Computed values

[LDA] monoclinic Na3Ti2CoO6 (space group No. 12) (remark: doubtful: it includes the strain energy of another functional's geometry): formation energy = -2.47 eV/atom
[LDA] cubic NbCu5 (space group No. 216): formation energy = 0.09 eV/atom
[MS1] monoclinic Mg2VO3 (space group No. 12): formation energy = -2.63 eV/atom
[optB86b-vdW] rhombohedral ordered Sc0.5In0.25Al0.25N (space group No. 166): formation energy = -1.31 eV/atom
[PET-OMAD-S+D3(BJ) (machine-learned potential)] triclinic CH2N4 (space group No. 1): formation energy = 0.00 eV/atom [measured: formation enthalpy 236 kJ/mol (quoted from the NIST WebBook)]
[WC] CoNi2Cu (space group P4/mmm) (remark: doubtful: it includes the strain energy of another functional's geometry): formation energy = 0.01 eV/atom
[r2SCAN+SOC] triclinic SnGe2S5Te (space group No. 1) (remark: doubtful: it includes the strain energy of another functional's geometry): formation energy = -0.25 eV/atom
[TM] tetragonal Ca2HgNP (space group No. 123): formation energy = -0.58 eV/atom
[MACE-MPA-0 (machine-learned potential)] cubic Cs2SrCdCl6 (space group No. 225): formation energy = -2.01 eV/atom
[optB86b-vdW] orthorhombic IrPdSi2 (space group No. 26): formation energy = -0.62 eV/atom
[SCAN] tetragonal ordered PbS0.2Se0.4Te0.4 (space group No. 107) (remark: doubtful: it includes the strain energy of another functional's geometry): formation energy = -0.49 eV/atom
[r2SCAN] TaMo2CrO6 (space group R3) (remark: doubtful): formation energy = -2.05 eV/atom
[r2SCAN+rVV10] trigonal Sn3TeS2Se3 (space group No. 156): formation energy = -0.41 eV/atom
[SevenNet-0 (machine-learned potential)] monoclinic Lu2Si2O7 (space group No. 14): formation energy = -3.32 eV/atom
[BEEF-vdW] tetragonal Ir3Ga2Al (space group No. 123): formation energy = -0.57 eV/atom
[rVV10] trigonal Zr3STe5 (space group No. 156): formation energy = -0.98 eV/atom